{"formula": "Ga2B4As3Sb3", "sg": "P3m1", "xc": "r2SCAN", "lattice constant a [Å]": 3.754, "lattice constant c [Å]": 18.55, "theoretical density [g/cm3]": 5.667, "⟨d_NN⟩ [Å]": 2.231, "d_min(B–first shell) [Å]": 2.069, "longest B bond length in the first coordination shell [Å]": 2.295}
{"formula": "cubic MnO (manganese(II) oxide)", "sg": "F-43m", "xc": "r2SCAN", "lattice constant a [Å]": 4.769, "theoretical density [g/cm3]": 4.344, "⟨d_NN⟩ [Å]": 2.065, "mean nearest-neighbour (NN) distance of manganese for a coordination number of 4 [Å]": 2.065, "lab value": "MnO (Fm-3m): density 5.43 g/cm³ (293 K)"}
{"formula": "Sc2HfN", "sg": "Immm", "case": "-1.2% biaxial strain in the (001) plane", "xc": "r2SCAN", "lattice constant a [Å]": 3.264, "b lattice parameter [Å]": 4.326, "lattice constant c [Å]": 10.10, "theoretical density [g/cm3]": 6.579, "⟨d_NN⟩ [Å]": 2.201, "d_min(N–first shell) [Å]": 2.163}
{"formula": "tetragonal CsK2AsO4", "sg": "I-42m", "case": "P = 5 GPa", "xc": "r2SCAN", "lattice constant a [Å]": 6.246, "lattice constant c [Å]": 7.400, "theoretical density [g/cm3]": 4.027, "⟨d_NN⟩ [Å]": 2.075, "d_min(As–first shell) [Å]": 1.690, "longest As bond length in the first coordination shell [Å]": 1.690}
{"formula": "tetragonal KRbH2F4", "sg": "I422", "xc": "r2SCAN", "lattice constant a [Å]": 5.742, "lattice constant c [Å]": 6.993, "theoretical density [g/cm3]": 2.918, "⟨d_NN⟩ [Å]": 1.560, "d_min(H–first shell) [Å]": 1.138, "longest H bond length in the first coordination shell [Å]": 1.138}
{"formula": "triclinic KHS (potassium hydrosulfide)", "sg": "P1", "xc": "PBEsol", "lattice constant a [Å]": 5.066, "b lattice parameter [Å]": 5.066, "lattice constant c [Å]": 5.528, "theoretical density [g/cm3]": 1.941, "⟨d_NN⟩ [Å]": 1.883, "mean nearest-neighbour distance of S [Å]": 2.138, "lab value": "KHS (hexagonal, R-3m): density 1.69 g/cm³ (298 K)"}
{"formula": "cubic Rb2LiInF6", "sg": "Fm-3m", "xc": "HSE06", "lattice constant a [Å]": 8.463, "theoretical density [g/cm3]": 4.456, "⟨d_NN⟩ [Å]": 2.273}
{"formula": "trigonal Sc2GaAlN4", "sg": "P3m1", "xc": "r2SCAN", "lattice constant a [Å]": 3.327, "lattice constant c [Å]": 10.57, "theoretical density [g/cm3]": 3.976, "⟨d_NN⟩ [Å]": 1.979}
{"formula": "orthorhombic Sc3InGaN5", "sg": "Imm2", "xc": "HSE06", "lattice constant a [Å]": 3.166, "b lattice parameter [Å]": 4.508, "lattice constant c [Å]": 15.67, "theoretical density [g/cm3]": 5.784, "⟨d_NN⟩ [Å]": 2.189, "mean nearest-neighbour (NN) distance of scandium for a coordination number of 6 [Å]": 2.240}
{"formula": "monoclinic Ag2CO3 (silver carbonate)", "sg": "P21/m", "case": "P = 4 GPa", "xc": "r2SCAN", "lattice constant a [Å]": 3.047, "b lattice parameter [Å]": 9.558, "lattice constant c [Å]": 4.827, "theoretical density [g/cm3]": 6.515, "⟨d_NN⟩ [Å]": 1.600, "d_min(O–first shell) [Å]": 1.284, "lab value": "Ag2CO3 (P21/m): a = 4.852, b = 9.549, c = 3.254 Å (295 K, synchrotron X-ray powder diffraction, on the paper's own axes); Ag2CO3 (P21/m) at ambient pressure: density 6.077 g/cm³ (given as specific gravity)"}
{"formula": "NaBrF2", "sg": "P63/mmc", "xc": "r2SCAN", "lattice constant a [Å]": 3.765, "lattice constant c [Å]": 11.78, "theoretical density [g/cm3]": 3.235, "⟨d_NN⟩ [Å]": 2.088, "d_min(F–first shell) [Å]": 1.992, "longest F bond length in the first coordination shell [Å]": 1.992}
{"formula": "tetragonal BaMgO2", "sg": "P4/nmm", "case": "P = 12 GPa", "xc": "HSE06", "lattice constant a [Å]": 3.817, "lattice constant c [Å]": 7.475, "theoretical density [g/cm3]": 5.905, "⟨d_NN⟩ [Å]": 2.112, "d_min(Mg–first shell) [Å]": 1.967, "longest Mg bond length in the first coordination shell [Å]": 2.001}
{"formula": "monoclinic Mg2AgPd2Sn", "sg": "C2/m", "xc": "PBEsol", "lattice constant a [Å]": 7.874, "b lattice parameter [Å]": 4.554, "lattice constant c [Å]": 5.625, "theoretical density [g/cm3]": 8.036, "⟨d_NN⟩ [Å]": 2.783, "mean nearest-neighbour (NN) distance of palladium for a coordination number of 8 [Å]": 2.792}
{"formula": "CrB-type NbB", "sg": "Cmcm", "case": "-1.6% biaxial strain in the (001) plane", "xc": "r2SCAN", "lattice constant a [Å]": 3.246, "b lattice parameter [Å]": 8.604, "lattice constant c [Å]": 3.194, "theoretical density [g/cm3]": 7.724, "⟨d_NN⟩ [Å]": 2.146, "d_min(B–first shell) [Å]": 1.897, "lab value": "NbB (Cmcm): a = 3.296, b = 8.722, c = 3.165 Å (polycrystal, 295 K, powder X-ray diffraction, on the paper's own axes); unstrained NbB (Cmcm): density 7.5 g/cm³"}
{"formula": "CdI2-type hafnium disulfide", "xc": "r2SCAN+D3(BJ)", "lattice constant a [Å]": 3.620, "lattice constant c [Å]": 5.864, "theoretical density [g/cm3]": 6.055, "⟨d_NN⟩ [Å]": 2.534, "d_min(S–first shell) [Å]": 2.534, "longest S bond length in the first coordination shell [Å]": 2.534, "lab value": "a = 3.63 Å (1T), density 6.03 g/cm³"}
{"formula": "rhombohedral BaB2PbO6", "sg": "R-3", "xc": "HSE06", "lattice constant a [Å]": 5.094, "lattice constant c [Å]": 18.20, "theoretical density [g/cm3]": 5.630, "⟨d_NN⟩ [Å]": 1.586}
{"formula": "orthorhombic Sr2ZnO3", "sg": "Pnma", "case": "+1% (100) biaxial strain", "xc": "r2SCAN", "lattice constant a [Å]": 7.162, "b lattice parameter [Å]": 3.520, "lattice constant c [Å]": 14.06, "theoretical density [g/cm3]": 5.409, "⟨d_NN⟩ [Å]": 2.166, "d_min(O–first shell) [Å]": 1.957}
{"formula": "orthorhombic AgAlO2 (silver aluminate)", "sg": "Pna21", "xc": "r2SCAN", "lattice constant a [Å]": 5.393, "b lattice parameter [Å]": 6.970, "lattice constant c [Å]": 5.418, "theoretical density [g/cm3]": 5.441, "⟨d_NN⟩ [Å]": 1.904, "d_min(Ag–first shell) [Å]": 2.345, "lab value": "a = 5.431, b = 6.98, c = 5.375 Å (diffraction, on the paper's own axes)"}
{"formula": "cubic ZrAuCu4", "sg": "F-43m", "case": "-0.8% (111) biaxial strain", "xc": "r2SCAN", "lattice constant a [Å]": 6.898, "theoretical density [g/cm3]": 10.98, "⟨d_NN⟩ [Å]": 2.566, "d_min(Cu–first shell) [Å]": 2.420, "longest Cu bond length in the first coordination shell [Å]": 2.458, "ε_zz (z normal to the (111) plane) [%]": 0.645}
{"formula": "tetragonal Rb2KTcO4", "sg": "I-4", "case": "P = 5 GPa", "xc": "r2SCAN", "lattice constant a [Å]": 6.303, "lattice constant c [Å]": 7.135, "theoretical density [g/cm3]": 4.358, "⟨d_NN⟩ [Å]": 2.127, "d_min(Rb–first shell) [Å]": 2.676, "longest Rb bond length in the first coordination shell [Å]": 2.793}
{"formula": "tetragonal Pd4Ni", "sg": "I4/mmm", "case": "+2% uniaxial deformation along [110]", "xc": "PBEsol", "lattice constant a [Å]": 2.737, "lattice constant c [Å]": 18.50, "theoretical density [g/cm3]": 11.61, "⟨d_NN⟩ [Å]": 2.621, "d_min(Ni–first shell) [Å]": 2.543, "longest Ni bond length in the first coordination shell [Å]": 2.737}
{"formula": "beta-silicon nitride", "case": "-0.75% uniaxial deformation along [11-20]", "xc": "r2SCAN", "lattice constant a [Å]": 7.609, "lattice constant c [Å]": 2.908, "theoretical density [g/cm3]": 3.212, "⟨d_NN⟩ [Å]": 1.729, "d_min(N–first shell) [Å]": 1.726, "longest N bond length in the first coordination shell [Å]": 1.737, "lab value": "unstrained Si3N4 (β, P63/m): a = 7.608, c = 2.911 Å, density 3.1 g/cm³ (ceramic, hot-pressed)"}
{"formula": "tetragonal LaTi2AlC", "sg": "P4/mmm", "xc": "r2SCAN", "lattice constant a [Å]": 4.341, "lattice constant c [Å]": 5.042, "theoretical density [g/cm3]": 4.783, "⟨d_NN⟩ [Å]": 2.420}
{"formula": "BaCaLa2Ir", "sg": "P4/mmm", "xc": "r2SCAN", "lattice constant a [Å]": 5.671, "lattice constant c [Å]": 5.999, "theoretical density [g/cm3]": 5.572, "⟨d_NN⟩ [Å]": 3.103}
{"formula": "orthorhombic Cs2HgBr", "sg": "Cmcm", "xc": "r2SCAN", "lattice constant a [Å]": 5.216, "b lattice parameter [Å]": 29.94, "lattice constant c [Å]": 5.238, "theoretical density [g/cm3]": 4.436, "⟨d_NN⟩ [Å]": 3.474, "mean nearest-neighbour (NN) distance of mercury for a coordination number of 2 [Å]": 3.003}
{"formula": "magnesite (magnesium carbonate)", "sg": "R-3c", "xc": "PBEsol", "lattice constant a [Å]": 4.648, "lattice constant c [Å]": 14.88, "theoretical density [g/cm3]": 3.016, "⟨d_NN⟩ [Å]": 1.454, "d_min(O–first shell) [Å]": 1.293, "longest O bond length in the first coordination shell [Å]": 1.293, "lab value": "a = 4.633, c = 15.013 Å (magnesite, single crystal, natural crystal), density 2960 kg/m³, or 2.96 g/cm³ (298 K)"}
{"formula": "cubic Cu7P", "sg": "Fm-3m", "xc": "r2SCAN", "lattice constant a [Å]": 7.185, "theoretical density [g/cm3]": 8.521, "⟨d_NN⟩ [Å]": 2.540}
{"formula": "tetragonal CdS (cadmium sulfide)", "sg": "P42/mnm", "case": "-1.2% uniaxial deformation along [110]", "xc": "r2SCAN", "lattice constant a [Å]": 7.097, "lattice constant c [Å]": 4.216, "theoretical density [g/cm3]": 4.519, "⟨d_NN⟩ [Å]": 2.514, "d_min(S–first shell) [Å]": 2.511, "longest S bond length in the first coordination shell [Å]": 2.581, "lab value": "unstrained CdS (hexagonal, P63mc): density 4.82 g/cm³ (298 K)"}
{"formula": "orthorhombic Sc3InN4", "sg": "Cmmm", "case": "+4.5% (001) biaxial strain", "xc": "r2SCAN", "lattice constant a [Å]": 6.692, "b lattice parameter [Å]": 9.543, "lattice constant c [Å]": 3.165, "theoretical density [g/cm3]": 5.024, "⟨d_NN⟩ [Å]": 2.295, "d_min(N–first shell) [Å]": 2.271}
{"formula": "tetragonal CoAl5", "sg": "I4/mcm", "xc": "r2SCAN", "lattice constant a [Å]": 6.224, "lattice constant c [Å]": 9.474, "theoretical density [g/cm3]": 3.508, "⟨d_NN⟩ [Å]": 2.488}
{"formula": "CdGa4Bi4Te", "sg": "R3m", "case": "-1.5% biaxial strain in the (11-20) plane", "xc": "r2SCAN", "lattice constant a [Å]": 4.478, "lattice constant c [Å]": 54.70, "theoretical density [g/cm3]": 7.016, "⟨d_NN⟩ [Å]": 2.723, "d_min(Cd–first shell) [Å]": 2.821, "longest Cd bond length in the first coordination shell [Å]": 2.839}
{"formula": "tetragonal CdZnPb2Sb4", "sg": "I-4", "xc": "r2SCAN", "lattice constant a [Å]": 6.507, "lattice constant c [Å]": 13.14, "theoretical density [g/cm3]": 6.441, "⟨d_NN⟩ [Å]": 2.743}